Simulation summary

| crystal | symmetry | case | method | remark | average volume per atom [Å^3/atom] | measured |
|---|---|---|---|---|---|---|
| O | P42/mnm | at 6 GPa | LDA | - | 11 | - |
| ZnNb4C2As | P-6m2, #187 | biaxial ε∥ = +1.5%, (0001) plane | PBEsol | - | 14 | - |
| WIr2Co | Ama2 | - | PBEsol | - | 13 | - |
| NiCo2Fe | P2/m, #10 | - | PBEsol | - | 11 | - |
| CoMn2Ge | F-43m, #216 | at a pressure of 4 GPa | r2SCAN | doubtful | 12 | - |
| Sr4AuAg3 | Pmm2 | - | HSE06 | - | 32 | - |
| CdBaNaSb | P42/mmc, #131 | - | r2SCAN | - | 33 | - |
| hexaiodobenzene (C6I6) | - | biaxial ε∥ = -2.25%, (001) plane | MACE-MPA-0+D3(BJ) (machine-learned potential) | - | 24 | unstrained C6I6 (P21/c): volume = 25.07 Å³/atom (100 K, diffraction) |